{"compound": "IrCoRhAl4", "space_group": "Amm2", "system": "+2% biaxial strain in the (001) plane", "method": "r²SCAN", "a-axis length [Å]": 4.229, "b lattice parameter [Å]": 5.810, "lattice constant c [Å]": 8.260, "mass per unit volume [g cm⁻³]": 7.559, "mean nearest-neighbour distance [Å]": 2.513, "minimum first-shell coordination distance d_min of Al [Å]": 2.503}
{"compound": "Zr4SnC2Se", "space_group": "P-6m2", "method": "r²SCAN", "a-axis length [Å]": 3.430, "lattice constant c [Å]": 13.61, "mass per unit volume [g cm⁻³]": 7.027, "mean nearest-neighbour distance [Å]": 2.483, "minimum first-shell coordination distance d_min of Zr [Å]": 2.327, "maximum first-shell bond length around zirconium [Å]": 2.328}
{"compound": "ordered AlP0.5As0.5", "space_group": "Pmn2_1", "system": "ε_[010] = -1.2%, uniaxial", "method": "GGA-PBEsol", "a-axis length [Å]": 3.953, "b lattice parameter [Å]": 13.46, "lattice constant c [Å]": 6.471, "mass per unit volume [g cm⁻³]": 3.084, "mean nearest-neighbour distance [Å]": 2.384, "minimum first-shell coordination distance d_min of As [Å]": 2.433}
{"compound": "VMo2Si3C6", "space_group": "P3m1", "method": "r²SCAN", "a-axis length [Å]": 3.126, "lattice constant c [Å]": 15.98, "mass per unit volume [g cm⁻³]": 4.900, "mean nearest-neighbour distance [Å]": 1.919, "minimum first-shell coordination distance d_min of Si [Å]": 1.891, "maximum first-shell bond length around silicon [Å]": 1.919}
{"compound": "ordered Ni3In0.5Al0.25Ga0.25", "space_group": "I4/mmm", "system": "-2.4% isotropic strain within the (001) plane", "method": "GGA-PBEsol", "a-axis length [Å]": 4.998, "lattice constant c [Å]": 14.76, "mass per unit volume [g cm⁻³]": 9.285, "mean nearest-neighbour distance [Å]": 2.485, "minimum first-shell coordination distance d_min of Ga [Å]": 2.481, "maximum first-shell bond length around gallium [Å]": 2.499}
{"compound": "Y4Si3", "space_group": "I-43d", "system": "P = 1.5 GPa", "method": "r²SCAN", "a-axis length [Å]": 8.737, "mass per unit volume [g cm⁻³]": 4.381, "mean nearest-neighbour distance [Å]": 2.870, "average Si-site bond length (4 nearest neighbors) [Å]": 2.870}
{"compound": "RuAg2O2F4", "space_group": "C2/m", "system": "-2% isotropic strain within the (010) plane", "method": "r²SCAN", "a-axis length [Å]": 9.641, "b lattice parameter [Å]": 5.833, "lattice constant c [Å]": 5.329, "mass per unit volume [g cm⁻³]": 5.492, "mean nearest-neighbour distance [Å]": 1.925, "minimum first-shell coordination distance d_min of F [Å]": 1.978}
{"compound": "RuGa2", "space_group": "Fddd", "system": "+1% biaxial strain in the (001) plane", "method": "HSE", "a-axis length [Å]": 4.773, "b lattice parameter [Å]": 8.254, "lattice constant c [Å]": 8.627, "mass per unit volume [g cm⁻³]": 9.400, "mean nearest-neighbour distance [Å]": 2.550, "minimum first-shell coordination distance d_min of Ga [Å]": 2.550, "experiment": "RuGa2 (orthorhombic TiSi2 type, Fddd): a = 8.19, c = 8.712 Å (ceramic, powder XRD, on the paper's own axes)"}
{"compound": "ordered GeSe0.25Te0.75", "space_group": "Pm", "system": "P = 4 GPa", "method": "HSE", "a-axis length [Å]": 4.142, "b lattice parameter [Å]": 8.082, "lattice constant c [Å]": 5.806, "mass per unit volume [g cm⁻³]": 6.431, "mean nearest-neighbour distance [Å]": 2.693, "minimum first-shell coordination distance d_min of Ge [Å]": 2.590}
{"compound": "Ag3AsO4 (trisilver arsenate)", "space_group": "P-43n", "method": "r²SCAN", "a-axis length [Å]": 6.144, "mass per unit volume [g cm⁻³]": 6.622, "mean nearest-neighbour distance [Å]": 1.959, "experiment": "a = 6.132 Å (H2_1, 90 K, diffraction), density 6.657 g/cm³ (298 K)"}
{"compound": "Fe4Co2PdNi", "space_group": "P4mm", "system": "at 2 GPa", "method": "GGA-PBEsol", "a-axis length [Å]": 2.662, "lattice constant c [Å]": 12.89, "mass per unit volume [g cm⁻³]": 9.207, "mean nearest-neighbour distance [Å]": 2.447, "minimum first-shell coordination distance d_min of Fe [Å]": 2.379, "maximum first-shell bond length around iron [Å]": 3.008}
{"compound": "Sn3Pb3C4Ge2", "space_group": "Pmm2", "system": "ε_[100] = -2%, uniaxial", "method": "r²SCAN", "a-axis length [Å]": 3.768, "b lattice parameter [Å]": 3.946, "lattice constant c [Å]": 16.98, "mass per unit volume [g cm⁻³]": 7.701, "mean nearest-neighbour distance [Å]": 2.345, "minimum first-shell coordination distance d_min of Ge [Å]": 2.558}
{"compound": "PbSnO3", "space_group": "C2/m", "system": "-1.5% biaxial strain in the (001) plane", "method": "r2SCAN+rVV10", "a-axis length [Å]": 14.02, "b lattice parameter [Å]": 3.201, "lattice constant c [Å]": 7.647, "mass per unit volume [g cm⁻³]": 8.321, "mean nearest-neighbour distance [Å]": 2.097, "minimum first-shell coordination distance d_min of Sn [Å]": 2.038, "experiment": "unstrained PbSnO3 (phase not stated): density 8.1 g/cm³"}
{"compound": "scheelite-type CaMoO4", "space_group": "I41/a", "system": "-2% biaxial strain in the (001) plane", "method": "GGA-PBEsol", "a-axis length [Å]": 5.106, "lattice constant c [Å]": 11.49, "mass per unit volume [g cm⁻³]": 4.434, "mean nearest-neighbour distance [Å]": 1.879, "minimum first-shell coordination distance d_min of O [Å]": 1.776, "maximum first-shell bond length around oxygen [Å]": 1.776, "experiment": "unstrained CaMoO4 (scheelite, I41/a): a = 5.226, c = 11.43 Å (298 K, X-ray diffraction); unstrained CaMoO4 (tetragonal, I41/a): density 4.255 g/cm³ (X-ray density)"}
{"compound": "Sc2ZnSb4", "space_group": "P-4m2", "method": "r²SCAN", "a-axis length [Å]": 4.177, "lattice constant c [Å]": 9.770, "mass per unit volume [g cm⁻³]": 6.258, "mean nearest-neighbour distance [Å]": 2.860, "minimum first-shell coordination distance d_min of Sb [Å]": 2.643, "maximum first-shell bond length around antimony [Å]": 3.144}
{"compound": "TaCoTe2", "space_group": "P2_1/c", "method": "r2SCAN+D3(BJ)", "a-axis length [Å]": 8.161, "b lattice parameter [Å]": 6.275, "lattice constant c [Å]": 7.722, "mass per unit volume [g cm⁻³]": 9.220, "mean nearest-neighbour distance [Å]": 2.532, "interaxial angle β in the conventional cell [deg]": 115.6, "experiment": "a = 8.152, b = 6.265, c = 7.795 Å (298 K, powder X-ray diffraction, on the paper's own axes)"}